Formula & Space group & Case & Method & Remark & Calculated band gap [eV] & experiment \\
\hline
SrCuGe3 & I4mm & - & BEEF-vdW & - & 0.00 & - \\
tin monoxide & Pca2₁ & -1.5% [100] uniaxial strain & DSH & - & 2.45 & unstrained SnO (P4/nmm): band gap = 0.7 eV \\
Bi₄S₃Te₃ & R3m & - & HSE & - & 0.72 & Bi2Te1.5S1.5 (alloy, R-3m): band gap = 0.2 eV (ARPES at 10-80 K) \\
ZrAs₂O₆F₂ & P-3m1 & +2.4% axial strain along [0001] at fixed cross-section & r2SCAN+D3(BJ) & doubtful: it relaxed to a cell whose proportions differ from the given one's by over 8% & 4.45 & - \\
Ge₃SeTe₂ & Immm & - & r2SCAN0 & - & 0.76 & - \\
K2Al2IBr5 & P1 & on the lattice of K2In2IBr5 & evGW0@r2SCAN & - & 3.22 & - \\
magnesium boron nitride & P4/mmm & +0.5% [001] uniaxial strain & HSE & - & 1.38 & - \\
MgZnPt₆ & Fm-3m & - & HSE & - & 0.00 & - \\
Pb₃ZnTaNbO₉ & P3m1 & - & GW (G0W0@r2SCAN) & doubtful: the step to a band edge, which was taken from another method's bands, may not hold here & 4.42 & - \\
Y₂Pd₃ZnSi₄ & P-4m2 & (001) in-plane biaxial strain of -2% & r2SCAN+D3(BJ) & - & 0.00 & - \\
NbMn2Te6 & C2/m & - & HSEsol & - & 0.00 & - \\
potassium hexachlorocadmate & R-3c & (0001) in-plane biaxial strain of -1.5% & evGW0@r2SCAN & - & 7.22 & - \\
Ge2S3Te & P3m1 & - & v2-sregTM & - & 0.00 & - \\
Cr2MoVN4 & P-6m2 & -0.75% biaxial strain in the (0001) plane & HSE & - & 0.00 & - \\
Ag₂MgSiS₂Se₂ & C2 & - & HSE & - & 2.23 & - \\
TiTa₂SnSe₈ & P2/m & - & HSE & - & 0.00 & - \\
Pb₂CdSnTe₄ & Imm2 & - & GGA-PBEsol & - & 0.00 & - \\
RuPt₂AgIr₄ & R-3m & - & GAM & - & 0.00 & - \\
La₂RhPt₃Sn₄ & P-4m2 & - & LDA & - & 0.00 & - \\
Cr₂OSBr₂ & Pmmn & - & HSE & - & 2.22 & - \\
Y₃ScO₆ & R3 & - & MS1 & - & 5.17 & - \\
Sr₃MgFe₂O₉ & P-3m1 & - & DD-RSH-CAM & - & 0.73 & - \\
magnesium phosphide & C2/m & (001) in-plane biaxial strain of -1.6% & DD-PBE0 & - & 1.95 & unstrained Mg3P2 (Ia-3): band gap = 1.6 eV (approximate value) \\
ZrTiSnS₆ & R3 & (0001) in-plane biaxial strain of +2% & rev-vdW-DF2 & doubtful: the gap is so narrow that the bands may be crossed or inverted & 0.07 & - \\